Simulation summary

With DFT-PBEsol, we obtain for L12 Ni3Pt a volume of 12 Å3/atom.

With PET-OMat-S (machine-learned potential), we obtain for tetragonal Mg3Te4Zn in P-4m2 a volume of 33 Å3/atom.

With rev-vdW-DF2, we obtain for ilmenite-type zinc metastannate in R-3 a volume of 12 Å3/atom.

With GFN1-xTB (tight binding), we obtain for monoclinic Co4GeSi3 in P2_1 (under uniaxial strain of +1.5% in the [001] direction) a volume of 12 Å3/atom.

In experiments on unstrained CoSe (P63/mmc), the volume is 15.12 Å³/atom (diffraction). With MACE-MPA-0 (machine-learned potential), we obtain for orthorhombic cobalt(II) selenide in Cmcm ((001)-plane biaxial strain: +1%) a volume of 15 Å3/atom.

With revPBE, we obtain for orthorhombic InYZn in Imma (under uniaxial strain of -1.5% in the [010] direction) a volume of 23 Å3/atom.

With DFT-r2SCAN, we obtain for B2 AlIr (at a pressure of 5 GPa) a volume of 13 Å3/atom.

Calculations on rhombohedral MoS8Sn3 in R-3m ((11-20)-plane biaxial strain: -2.4%) with DFT-PBE yield a volume of 23 Å3/atom.

With rigid-ion Morse (force field), we obtain for monoclinic GeO8Sn3 in P2/m a volume of 11 Å3/atom.

With DFT-PBEsol, we obtain for cubic perovskite rubidium manganese trifluoride ((001)-plane biaxial strain: -3%) a volume of 15 Å3/atom.

When InS (Pnnm) is measured, the volume is 23.29 Å³/atom (diffraction). With DFT-PBE, we obtain for cubic indium monosulfide in Fm-3m a volume of 23 Å3/atom.

Experiment gives unstrained CdTe (F-43m) a volume of 34.01 Å³/atom (diffraction). Calculations on wurtzite cadmium telluride in P6_3mc ((0001)-plane biaxial strain: +1.6%) with SevenNet-l3i5+D3(BJ) (machine-learned potential) yield a volume of 35 Å3/atom.